Calculated properties

MACE-MPA-0 (machine-learned potential) gives Nb3WPt2Al6 (space group R3m) an isotropic shear modulus μ (Hill approximation) of 79.62 GPa, a VRH Young's modulus of 207.3 GPa, an ω_max(Γ) of the simulation cell of 391.6 cm⁻¹, a mixing enthalpy with respect to R-3m W2PtAl3 and R-3m Nb2PtAl3 of 3.161 meV per atom, a Poisson's ratio νH in the Hill approximation of 0.302 and a polycrystalline longitudinal sound velocity of 5.534 km/s.
DFT (r2SCAN) predicts that a Zn_Ga center (site 4 of 4) in trigonal Al2Ga4P3Sb3 (space group No. 156) (on 1 of 12 sublattice sites) (remark: doubtful) has a substitution energy E_sub of 0.07 eV.
hybrid DFT (HSE06) gives the (100) facet of monoclinic AlAs3In2 (space group No. 5) (12.6 Å thick film) an ionization potential of 5.46 eV.
DFT (PBEsol) predicts that tetragonal Ge2O8ScTa (space group No. 119) has an average electron effective mass of 1.25 m0.
DFT (PBEsol) gives the (100) facet of tetragonal Fe3S (space group No. 82) (8.9 Å thick film) a mean NN distance of 2.214 Å, a slab thickness d between the centres of the outermost atoms of 8.783 Å and a closest atom–atom distance of 2.137 Å.
PET-OMat-S (machine-learned potential) gives tetragonal C7Hf5Zr2 (space group No. 139) a bulk elastic modulus of 231 GPa.
DFT (PBEsol) predicts that a (100)-oriented film of GaNi4Pt4 (thickness ≈ 8 Å, indices referred to the ordered cell, Au substituted for the outermost Ni) has a mean NN distance of 2.567 Å, a thickness between the outermost atoms of 7.089 Å and a substituent–host nearest-neighbor distance in the film of 2.621 Å.
SevenNet-l3i5+D3(BJ) (machine-learned potential) gives the (010) facet of monoclinic BiCa2O6Sc (space group No. 14) (11.5 Å thick film) a surface energy of 1.43 J/m2.
r2SCAN+rVV10 gives a neutral O_i center in trigonal GeILa (space group No. 164) (vs. pure elements, 24 atoms/cell) (remark: doubtful: it includes the strain energy of another functional's geometry) a formation energy E_f of -4.30 eV.
PBEsol+DMFT predicts that tetragonal HfTi2Zn3 (space group No. 123) has a calculated E_gap of 0.00 eV.
TM gives the (100) surface of SrIr2As2 (space group I4/mmm) (4.0 Å film) a DOS near EF (about ±0.2 eV) of 0.913 states/eV per atom.
MS1 predicts that the (0001) facet of rhombohedral Al2HfSc4 (space group No. 166) (14.5 Å thick film) has a work function Φ of 2.91 eV.
r2SCAN+D3(BJ) predicts that a sheet of TeO3 (space group C2/m) (2 layers) has a cleavage energy of 0.29 J/m2.
r2SCAN+D3(BJ) gives a neutral Va_S center (site 4 of 7) in monoclinic S7SeVW3 (space group No. 6) (24 atoms/cell) a DOS near EF (about ±0.4 eV) of 0.339 states/eV per atom.
DFT (r2SCAN) predicts that a neutral C-on-Si antisite (site 2 of 3) in NbWSi3C5 (space group P3m1) (40-atom cell) has an average nearest-neighbor outward relaxation at the defect site of -0.174 Å and a displacement d_max of the most displaced host atom of 0.200 Å.
mBEEF predicts that Cd substituting for Li in LiNi2P2 (space group I4/mmm) (1 in 5) (remark: doubtful: it includes the strain energy of another functional's geometry) has a substitution energy E_sub of 1.95 eV.
DFT (PBEsol) gives a neutral v_Ti center (site 3 of 4) in orthorhombic BiNbTi6 (space group No. 38) (32 atoms/cell) a DOS near EF (about ±0.4 eV) of 1.304 states/eV per atom.
BLYP predicts that the (100) facet of orthorhombic CNbV (space group No. 62) (15.7 Å thick film) has a DOS near EF (about ±0.2 eV) of 0.660 states/eV per atom.
BEEF-vdW gives the (311) facet of fluorite-type Al2Pt (10.7 Å thick film) (remark: doubtful) a DOS near EF (about ±0.2 eV) of 0.501 states/eV per atom.
hybrid DFT (HSE06) predicts that the (010) facet of orthorhombic ordered RbAuSe0.5Te0.5 (space group No. 38) (7.0 Å thick film) (remark: doubtful: the cells may differ in a second way, such as a distortion that only some of them made, so their differences needn't come from the stated change) has a surface energy of 0.13 J/m2.
r2SCAN+SOC gives the (110) facet of cubic Mo2NbV (space group No. 225) (8.8 Å thick film) a calculated E_gap of 0.00 eV.
rev-vdW-DF2 predicts that a P_Se center (site 1 of 4) in 4Ha-NbSe2 (on 1 of 24 sublattice sites) has a DOS near EF (about ±0.4 eV) of 0.735 states/eV per atom.
r2SCAN+D3(BJ)-ATM gives a neutral Zn vacancy (site 4 of 4) in CdZn7O8 (space group Pmm2) (32-atom cell) (remark: doubtful: the moment doesn't fit the electron count, so bands are partly filled on this k-mesh) a M_tot per cell of 1.839 Bohr magnetons and a maximum site-projected spin moment of 0.361 Bohr magnetons.
PBEsol+DMFT predicts that tetragonal MoSn2 (space group No. 140) has a largest long-lived d-shell local moment in the paramagnetic state of 0.158 Bohr magnetons and a maximum instantaneous local moment of a d shell of 1.745 Bohr magnetons.
DFT (PBEsol) gives a Li_Mg center (next to 12 Mg) in cubic AuMg7 (space group No. 225) (on 1 of 56 sublattice sites) (remark: doubtful) a DOS near EF (about ±0.4 eV) of 0.480 states/eV per atom.
SevenNet-0 (machine-learned potential) gives a Zn_Cd center (site 3 of 4) in monoclinic Cd4Hg3Te7 (space group No. 5) (on 1 of 8 sublattice sites) a substitution energy E_sub of 0.03 eV.
SevenNet-l3i5 (machine-learned potential) gives Hg substituting for Al (site 1 of 2) in GaAl3As4 (space group I-42m) (1 in 12) a substitution energy E_sub of 1.39 eV.
HISS predicts that a neutral Pd vacancy (site 2 of 4) in YPd9In2 (space group P4/mmm) (24-atom cell) has a DOS near EF (about ±0.4 eV) of 0.282 states/eV per atom.
DFT (r2SCAN) predicts that a Ca_Nb center (3-fold site) in hexagonal perovskite Ba5Nb4O15 (on 1 of 4 sublattice sites) has a substitution energy E_sub of 7.23 eV.
PET-OMAD-S (machine-learned potential) predicts that a neutral La vacancy in LaIr2Zn2B (space group P4/mmm) (24-atom cell, from the pure elements) has a formation energy E_f of 3.24 eV.
SevenNet-0 (machine-learned potential) predicts that an As_P center (site 2 of 2) in triclinic P3Se2TeY6 (space group No. 2) (on 1 of 9 sublattice sites) has a substitution energy E_sub of 0.25 eV.
In the lab, undoped Mg2Si (Fm-3m) shows a band gap of 0.78 eV (optical indirect gap). hybrid DFT (HSE06) gives Co substituting for Mg in Mg2Si (space group Fm-3m) (1 in 16) (remark: doubtful) a calculated maximum gap around the Fermi energy of 0.243 eV, a calculated occupied-unoccupied gap of 0.243 eV, a M_tot per cell of 3 Bohr magnetons and a maximum site-projected spin moment of 2.207 Bohr magnetons.